crystal & space group & case & experiment & functional & remark & result \\
\hline
magnesium nickel silicide (MgNi₂Si₂) & I4/mmm, #139 & - & - & r2SCAN meta-GGA & - & cell volume per atom 13.8 A^3/atom \\
Cd₃Te₂S & P3m1, #156 & - & - & r2SCAN+rVV10 & - & shear modulus 14 GPa; E-modulus 38 GPa \\
intermetallic Ta₅Ru₆Cu & Immm, #71 & - & - & r2SCAN meta-GGA & - & density ρ 14.34 g/cm3; energy relative to the most stable decomposition products 6 meV per atom; crystal binding energy relative to isolated atoms 7.17 eV/atom; DOS at the Fermi level 0.55 per eV per atom \\
Bi₃AsTe₆ & R3m, #160 & - & - & HSE06 hybrid DFT & - & calculated bandgap 0.79 eV \\
intermetallic HfCoGa₂ & I4mm, #107 & - & - & r2SCAN meta-GGA & - & incompressibility 155 GPa \\
intermetallic BaTl₃ & P6₃/mmc, #194 & - & - & r2SCAN+rVV10 & - & cell volume per atom 32.5 A^3/atom \\
scandium nickel silicide (Sc₆Ni₂Si) & P6̄2m, #189 & - & - & r2SCAN meta-GGA & - & ΔEf -0.36 eV/atom \\
ScMn₂BC & Cmcm, #63 & - & - & r2SCAN meta-GGA & the magnetic order is undecided & net spin moment 0.00 μB per atom \\
Rb2K4Co2O5 & P42/mnm & - & - & r2SCAN+rVV10 & - & cell volume per atom 19.7 A^3/atom \\
sodium calcium iodide (Na₂CaI₄) & Cmmm, #65 & - & - & r2SCAN+rVV10 & - & density ρ 3.84 g/cm3; energy relative to the most stable decomposition products 1 meV per atom; crystal binding energy relative to isolated atoms 3.09 eV/atom \\
Sn5Se7 & C2/m & - & - & r2SCAN+rVV10 & - & density ρ 5.91 g/cm3; energy relative to the most stable decomposition products 27 meV per atom; crystal binding energy relative to isolated atoms 3.43 eV/atom; DOS at the Fermi level 0.19 per eV per atom \\
iron gallium oxide (Fe₉Ga₇O₂₄) & P1, #1 & - & - & r2SCAN meta-GGA & - & incompressibility 191 GPa \\
WFe2 & I4/mmm & (105) surface & - & r2SCAN meta-GGA & - & surface energy 3.15 J/m^2 \\
rhodium copper hydride (RhCu₃H) & Imma, #74 & - & - & r2SCAN meta-GGA & - & ΔEf -0.01 eV/atom \\
Rb₂LiSbCl₆ & Fm3̄m, #225 & - & - & r2SCAN meta-GGA & - & ΔEf -1.75 eV/atom \\
calcium iron antimonide (Ca₆FeSb₂) & P6̄2m, #189 & - & - & r2SCAN meta-GGA & - & cell volume per atom 31.3 A^3/atom \\
rubidium arsenide (Rb₂As₃) & Fmmm, #69 & - & - & AFQMC on cohesion (with the RPA's size correction) & - & cohesive energy from auxiliary-field quantum Monte Carlo 2.559 eV/atom; relative correlation contribution to the cohesive energy 64 % \\
ScNi2 & Fd-3m & - & - & the RPA on the bulk modulus (on r2SCAN's orbitals) & - & B_RPA 158.2 GPa \\
Ca₅(BO₃)₃Cl & C222₁, #20 & - & - & PBE0 & - & cell volume per atom 12.8 A^3/atom \\
NaYCl4 & P-1 & - & - & r2SCAN+rVV10 & - & net spin moment 0.00 μB per atom \\
titanium tantalum carbide (TiTa₅C₆) & C2/m, #12 & - & - & r2SCAN+DMFT at 600 K with a fixed double counting, paramagnetic & - & charge gap of the paramagnetic DMFT solution 0.0 eV; m*/m_band (DMFT) 1.02; γ_DMFT per f.u. 9.1 mJ/(mol K²); highest DMFT-calculated instantaneous local moment along the quantization axis 1.49 μB; maximum single-axis long-lived local moment of the paramagnetic phase from DMFT 0.04 μB \\
hafnium molybdenum oxide (HfMoO₄) & P2/c, #13 & - & - & r2SCAN0 & - & cell volume per atom 11.7 A^3/atom \\
lithium magnesium aluminum hydride (LiMgAlH₆) & P321, #150 & - & - & HSE06 hybrid DFT & - & calculated bandgap 4.54 eV \\
zirconium nickel silicide (Zr₃Ni₄Si₄) & Immm, #71 & - & - & r2SCAN meta-GGA & - & density ρ 6.62 g/cm3; energy relative to the most stable decomposition products -19 meV per atom; crystal binding energy relative to isolated atoms 5.84 eV/atom; DOS at the Fermi level 0.19 per eV per atom \\
intermetallic Tc₂FeGa₃ & P4/mmm, #123 & - & - & r2SCAN meta-GGA & - & ΔEf -0.03 eV/atom \\
palladium lead hydride (Pd₈PbH₄) & I4/mmm, #139 & - & - & the RPA on the volume (on r2SCAN's orbitals) & - & RPA equilibrium volume 11.47 A^3/atom \\
chromium(III) telluride & P3̄1c, #163 & - & ordered moment 2.1 μB (for Cr, neutron diffraction), net moment 0.8 μB/atom (from magnetisation measurements) & r2SCAN meta-GGA & - & maximum local magnetic moment 3.36 μB; magnetization 0.55 T; abs((N_↑ − N_↓)/(N_↑ + N_↓)) at EF 77 %; energy gain of the FM state over the most stable alternative spin configuration 34 meV per magnetic atom \\
Ba2CoGe2O7 & P-421m & - & - & derived from the RPA on the spins' coupling (on r2SCAN+U's orbitals) & too small to rank the orders & RPA energy of the ferromagnetic state relative to the most stable antiparallel order 2 meV per magnetic atom \\
O3-NaScO₂ & R3̄m, #166 & - & - & the RPA on a second structure type (on r2SCAN's orbitals) & - & ΔE_RPA(chalcopyrite) 234 meV per atom; absolute energy difference with respect to the chalcopyrite polymorph in the random-phase approximation 234 meV per atom \\
thallium iron fluoride (TlFeF₆) & R3̄, #148 & - & - & derived from the RPA on the spins' coupling (on r2SCAN+U's orbitals) & too small to rank the orders & RPA energy of the ferromagnetic state relative to the most stable antiparallel order 5 meV per magnetic atom \\
lithium strontium phosphide (Li₄SrP₂) & R3̄m, #166 & - & - & r2SCAN meta-GGA & - & shear modulus 38 GPa; E-modulus 89 GPa \\
CN & P63/mmc & - & - & diffusion Monte Carlo on cohesion (with LDA's fixed nodes, against r2SCAN) & - & ΔE_coh (DMC − DFT) -0.05 eV/atom \\